At the r2SCAN level, Pd$_{3}$Fe$_{4}$H$_{3}$ (R3) shows a magnetic moment of 1.2 Bohr magnetons per atom. According to r2SCAN, Mn$_{2}$LiNS (P4/mmm) has a current spin polarization along the optimal direction of 0.0 %, a largest altermagnetic band splitting of 0.00 eV, an average altermagnetic spin splitting of 0.000 eV and an energy gain of the most stable altermagnetic configuration over the lowest non-altermagnetic one of -62.2 meV per magnetic atom. According to r2SCAN, Zr4Tc4Si7 (I4/mmm) has a magnetic moment of 0.0 Bohr magnetons per atom. At the PBE level, SnTaCo$_{2}$ (I4/mmm) shows a highest magnetic moment on any atom of 0.75 μB, a saturation magnetisation μ_0M_s of 0.28 T, a Fermi-level spin polarization magnitude of 28 % and a FM stabilisation energy against the most favourable competing order of 18 meV per magnetic atom. At the HSE06 level, TaAgO$_{3}$ (R-3c) shows a heat of formation of -2.1 eV atom⁻¹. According to an optimally tuned hybrid (PBE-based, with a spin-orbit correction), TiMgLa$_{2}$O$_{6}$ (R-3) has a theoretical difference between the minimum direct gap and the fundamental gap with the optimally tuned hybrid functional of 0.05 eV. At the harmonic phonons (r2SCAN+rVV10, with PBE+U's Born charges) level, KNiAlF6 (P312) (element: F) shows a lowest zone-centre optical mode frequency calculated with r2SCAN (negative if imaginary) of 124 1/cm, a r2SCAN frequency of the highest-lying Γ phonon before the LO-TO correction of 588 1/cm, a r2SCAN frequency of the softest cell-doubling mode (imaginary shown as negative) of 49 1/cm, a largest imaginary phonon frequency (r2SCAN, given as negative, 0 if none) of 0 1/cm, a highest phonon frequency calculated with r2SCAN of 665 1/cm and a centre of gravity of the r²SCAN vibrational density of states of 312 1/cm. At the r2SCAN level, NaFeCr2O8 (C2/m) shows a theoretical bandgap of 1.7 eV. At the r2SCANh level, chalcopyrite GaCuS$_{2}$ shows a magnetic moment of 0.0 Bohr magnetons per atom. According to PBE, SrI$_{2}$ (Pnma) has a V/N of 45 Å³/atom. As measured, SrI2 (Pnma) has a volume of 42.38 Å³/atom (diffraction). At the r2SCAN+rVV10 level, KCu3Te2 (C2/m) shows a V/N of 23 Å³/atom. Experimentally, it has a volume of 23.66 Å³/atom (diffraction). According to r2SCAN0, ScP$_{3}$O$_{9}$ (Cc) has a theoretical smallest valence-to-conduction band separation at the same k-point of 8.71 eV, a D$_{calc}$ of 2.72 g/cm³ and an energy above the convex hull of competing phases of 8 meV per atom. In experiments on ScP3O9 (I-43d), the density is 2.48 g/cm³. According to r2SCAN, TaNi3 (I4/mmm) has a D$_{calc}$ of 12.31 g/cm³, an energy above the convex hull of competing phases of 40 meV per atom, a crystal binding energy relative to isolated atoms of 5.78 eV atom⁻¹ and a density of states at the Fermi level of 0.43 per eV per atom. According to r2SCAN, NiCaO$_{3}$ (R-3) (spin-restricted) has a D$_{calc}$ of 4.37 g/cm³ and a crystal binding energy relative to isolated atoms of 4.87 eV atom⁻¹. At the r2SCAN+rVV10 level, CuI$_{2}$Cl (Cm) shows a heat of formation of -0.2 eV atom⁻¹. At the r2SCAN+rVV10 level, GaTeCl (Pnnm) shows a V/N of 29 Å³/atom. When it is measured, the volume is 28.80 Å³/atom (diffraction).